Computed values

GeZr3O8 (I4/mmm) by optB88-vdW => theoretical bandgap 0.00 eV
CoSnSb₂ (R3m, #160) by GGA-PBEsol => E_form 0.40 eV/atom
TiVGe4 (F222), -2.4% biaxial strain in the (001) plane, other dimensions held by r²SCAN => N(E) within ~0.2 eV of EF 0.347 states/eV per atom
Sb₂Se₃, nanosheet, biaxial in-plane strain ε = -2% by HSE => electron affinity (EA) 4.18 eV
NbTi₃Si₂Ge₂ (Pmmm, #47), uniaxial [001] strain of +2% by r²SCAN => N(E) within ~0.2 eV of EF 0.560 states/eV per atom, E_strain 2.958 meV/atom, uniaxial stress (+ tensile, − compressive) 2.754 GPa
B20 NiSi (P213), +4.5% uniaxial strain along [110] by GGA-PBE => calculated density 6.193 g/cm^3, mean distance to the closest neighbouring atom 2.349 Å, minimum first-shell distance around Si 2.335 Å, d_max from Si to its first coordination shell 2.513 Å, mean lateral strain ε_lat -1.729 %; vs expt.: unstrained NiSi (orthorhombic, Pnma): density = 5.97 g/cm³ (calculated from X-ray lattice constants)
ZnS (P6₃/mmc, #194), fixed NiS cell by GGA-PBE (remark: without LO-TO splitting) => highest-frequency Γ mode without LO–TO splitting 390 cm-1; vs expt.: unstrained ZnS (F-43m): highest zone-centre phonon = 278 cm⁻¹ (at 16 K, by Raman scattering)
Hg6SSe5 (P3m1) by Stillinger-Weber (force field) (remark: without LO-TO splitting) => highest-frequency Γ mode without LO–TO splitting 334 cm-1
LaNbO₃ (Pm3̄m, #221) by GGA-PBEsol => N(E) within ~0.2 eV of EF 0.463 states/eV per atom, modulus of rigidity (Hill average) 41.66 GPa, isotropic Young's modulus in the Voigt–Reuss–Hill (VRH) scheme 117.0 GPa, elastic stiffness coefficient c11 371.7 GPa, elastic stiffness coefficient c12 119.0 GPa, elastic stiffness coefficient c44 15.31 GPa
Al4Se3 (R-3m) by PW91 (remark: doubtful: it includes the strain energy of another functional's geometry) => E_form -0.38 eV/atom
VTaHfC3 (P3m1), on the lattice of VTaNbC3 by GGA-PBEsol => mean distance to the closest neighbouring atom 2.149 Å, average Hf-site bond length (6 nearest neighbors) 2.234 Å
ZrGeSi₂O₈ (C2/m, #12), +2.4% equibiaxial strain in (001), other strain components zero by GW (G₀W₀@PBE) => theoretical bandgap 4.62 eV
FeCo (Pm3̄m, #221), fixed TiCo cell by DFT-LDA => magnetic moment per atom 2.26 Bohr magnetons per atom; vs expt.: unstrained FeCo (Pm-3m): saturation moment per atom = 2.4 μB (nearly complete atomic order)
In₅GaSbBi₅ (Pmm2, #25) by PBE+D3(BJ) => N(E) within ~0.4 eV of EF 0.357 states/eV per atom
InAl₂As₃ (P3m1, #156) by GGA-PBE => CBM effective mass 0.06 mₑ
ordered GeSe₀.₂₅S₀.₇₅ (Cm, #8) by optB88-vdW => theoretical bandgap 0.38 eV
AlBNAs (R3m, #160), (0001) in-plane biaxial strain of -0.75% by GGA-PBE => cell volume per atom 12.5 Å3/atom
NiBr₂ (R3̄m, #166), (0001) in-plane biaxial strain of +2.4% by vdW-DF-C09 => maximum atom-resolved spin moment 1.363 Bohr magnetons, E_strain 8.377 meV/atom, mean in-plane stress (negative in compression) 2.396 GPa; vs expt.: unstrained NiBr2 (R-3m): ordered moment = 2 μB (for Ni)
TiO₂ (P4₂/nmc, #137), fixed HfO₂ cell by r²SCAN => lowest optical-branch frequency at the BZ center (negative for an imaginary mode) -139.0 cm-1, mean electronic dielectric constant ε∞ 7.734, directionally averaged long-wavelength refractive index 2.781; vs expt.: unstrained TiO2 (anatase, I41/amd): refractive index = 2.55 (in air); unstrained TiO2 (rutile, P42/mnm): electronic permittivity = 7.37 (weighted mean over directions)
ordered GaTe₀.₅Se₀.₅ (P3̄m1, #164), uniaxial [0001] strain of -1.2% by HSE => theoretical minimum direct band gap 1.045 eV; vs expt.: GaTe0.5Se0.5 (alloy, monoclinic, C2/m): band gap = 1.8 eV (nanostructure, photoluminescence)
TiTa2NbN4 (P2/m) by DFT-LDA (remark: doubtful: it includes the strain energy of another functional's geometry) => E_form -1.57 eV/atom
Sc₅In₂N₇ (I4/mmm, #139), uniaxial [001] strain of -1.5% by PET-OMat-S (machine-learned potential) => E_strain 2.240 meV/atom, uniaxial stress (+ tensile, − compressive) -4.014 GPa
YGaN₂ (P3m1, #156) by MACE-MPA-0 (machine-learned potential) => modulus of rigidity (Hill average) 35.28 GPa, isotropic Young's modulus in the Voigt–Reuss–Hill (VRH) scheme 94.30 GPa, elastic stiffness coefficient c11 136.8 GPa, elastic stiffness coefficient c12 70.27 GPa, elastic stiffness coefficient c13 78.00 GPa, elastic stiffness coefficient c33 139.6 GPa
SnGeSe4 (P-3m1), +2% biaxial strain in the (0001) plane by PBE+D3(BJ) => N(E) within ~0.2 eV of EF 0.203 states/eV per atom, E_strain 5.947 meV/atom, mean in-plane stress (negative in compression) 1.875 GPa
ordered SrHf₀.₅Ti₀.₅O₃ (Pmm2, #25), (001) in-plane biaxial strain of -1.5% by SCAN (remark: doubtful) => hole effective mass mh* harmonically averaged over directions 1.307 mₑ
In₂AlP₂As (P3m1, #156) by GFN1-xTB (tight binding) => elastic stiffness coefficient c44 20.85 GPa
Y₂O₃ (R3̄c, #167), (0001) in-plane biaxial strain of +0.75% by GLLB-SC => theoretical minimum direct band gap 8.141 eV; vs expt.: unstrained Y2O3 (Ia-3): band gap = 5.5 eV
SnTeSe, nanosheet by GGA-PBEsol => mean 2D Young's modulus 46.05 N/m
Ta₃Mo₄ (C2/m, #12) by PET-OMAD-S (machine-learned potential) => cell volume per atom 16.2 Å3/atom
LaLuAl2O6 (R32) by GGA-PBE => theoretical bandgap 4.99 eV
In2PSb (P4/mmm) by DFT-LDA => theoretical bandgap 0.00 eV
CsKGe2Br6 (Pm), -1% uniaxial strain along [100] by r2SCAN+D3(BJ) => theoretical minimum direct band gap 3.498 eV